Q: What does r²SCAN give for a neutral O vacancy (VO) in YIn5B6O18 (#147) (O-rich)?
A: The energy of formation is 5.91 eV.

Q: What does HSE give for ZnLi2GeSe4 (#82)?
A: The calculated Eg is 2.86 eV.
As measured, ZnLi2GeSe4 (Pc) has a band gap of 2.5 eV (powder, diffuse reflectance).

Q: What does r2SCAN+rVV10 give for Co4LaK2Ge4 (#139)?
A: The ΔHf is -0.25 eV per atom.

Q: What does r²SCAN give for MnScSi (#62)?
A: The bulk elastic modulus is 91 GPa.

Task: estimate the r²SCAN result for Mo4TaSi(101) surface (#131).
Answer: γ_surf 2.62 J/m^2

Q: What does r²SCAN give for ZnSi3C2N2(100) surface (#115) (remark: may be polar)?
A: The γ_surf is 2.82 J/m^2.

Task: estimate the r²SCAN result for Al5Ga2Co8Y9 (#6).
Answer: maximum on-site magnetic moment 1.41 Bohr magnetons, μ_0M_s 0.00 T and spin polarization ratio at the Fermi energy (absolute value) 11 %

Task: estimate the r2SCANh result for SrCu2GeSe4 (I-42m).
Answer: magnetization M 0.00 μB per atom

Task: estimate the HSEsol result for AgInSeS (I212121).
Answer: ΔHf -0.54 eV per atom

Task: estimate the r2SCAN+rVV10 result for WNH3O3 (#1).
Answer: magnetization M 0.00 μB per atom

Q: What does r2SCAN+rVV10 give for OsRe2GeAs6 (#139)?
A: The volume is 16.8 Å³/atom.

Task: estimate the HSE result for TiSr2GeO6 (#123).
Answer: calculated minimum direct band gap 3.55 eV and calculated band gap with SOC 3.04 eV